DFT results

r2SCAN+rVV10 gives Bi3O2S3 (No. 139) a formation energy of -0.84 eV per atom.
r2SCAN gives tetragonal Nb4N3 a formation energy of -1.14 eV per atom.
r2SCAN predicts that Y2MnS4 (Cmc21) has a formation energy of -2.00 eV per atom.
r2SCAN+rVV10 gives ordered Ga0.75Al0.25Sb (No. 215) a formation energy of -0.21 eV per atom.
r2SCAN gives Ti3Nb13 (Amm2) a formation energy of 0.02 eV per atom.
r2SCAN predicts that carobbiite (potassium fluoride) has a formation energy of -2.93 eV per atom. Experiment gives it a formation enthalpy of -567 kJ/mol, or -2.94 eV/atom (298.15 K, National Bureau of Standards evaluated thermochemical data).
r2SCAN predicts that WFe2 (P63/mmc) has a formation energy of 0.13 eV per atom.
r2SCAN gives monoclinic GaAlO3 (No. 12) a formation energy of -2.70 eV per atom.
r2SCAN gives YZr2N3 (I4/mmm) a formation energy of -1.92 eV per atom.
r2SCAN gives Zr5Si3H (No. 193) a formation energy of -0.82 eV per atom.
r2SCAN+U gives TiV15O24 (No. 1) a formation energy of -2.56 eV per atom.
r2SCAN+rVV10 gives Zr5As2Te4 (C2/m) a formation energy of -1.19 eV per atom.
r2SCAN+rVV10 predicts that AgSb2F12 (P-1) has a formation energy of -2.26 eV per atom.
r2SCAN predicts that LiScSb (No. 129) has a formation energy of -0.86 eV per atom.
r2SCAN+rVV10 predicts that Ag3PTe4 (Pmn21) has a formation energy of 0.04 eV per atom.
r2SCAN predicts that alpha-AlF3 (R-3c) has a formation energy of -3.87 eV per atom. When it is measured, the formation enthalpy is -1504 kJ/mol, or -3.897 eV/atom (298 K).
PBEsol gives Zr3Cr2Ga6 (Pmmn) a formation energy of -0.46 eV per atom.
r2SCAN predicts that MnCo8 (No. 139) has a formation energy of -0.01 eV per atom.
revTPSS gives C49 titanium disilicide (No. 63) a formation energy of -0.71 eV per atom. As measured, TiSi2 (Fddd) has a formation enthalpy of -170 kJ/mol (give or take 0.029, by high-temperature calorimetry).
r2SCAN+U gives AlWO4 (C2/m) a formation energy of -2.67 eV per atom.
r2SCAN+rVV10 predicts that BaTeS3 (No. 62) has a formation energy of -1.09 eV per atom.
r2SCAN predicts that Ti3NbAl2C2 (No. 156) has a formation energy of -0.76 eV per atom.
r2SCAN+U predicts that Sr6FeRh3O12 (R32) has a formation energy of -2.30 eV per atom.
r2SCAN+U predicts that Lu2V2O7 (P-1) has a formation energy of -3.15 eV per atom.
HSEsol gives AuInSe2 (No. 121) a formation energy of -0.43 eV per atom.
r2SCAN+rVV10 predicts that NaSnS2 (No. 166) has a formation energy of -0.83 eV per atom.
r2SCAN gives BaMg2S3 (No. 71) a formation energy of -1.90 eV per atom.
r2SCAN+rVV10 gives Rb3DyO3 (No. 12) a formation energy of -2.14 eV per atom.
r2SCAN predicts that CeHfNi2 (No. 38) has a formation energy of -0.33 eV per atom.
r2SCAN predicts that Ti2CAs (No. 194) has a formation energy of -1.01 eV per atom.
r2SCAN+rVV10 predicts that NaTlS3 (No. 8) has a formation energy of -0.52 eV per atom.
r2SCAN predicts that Na3BiO3 (No. 217) has a formation energy of -1.56 eV per atom.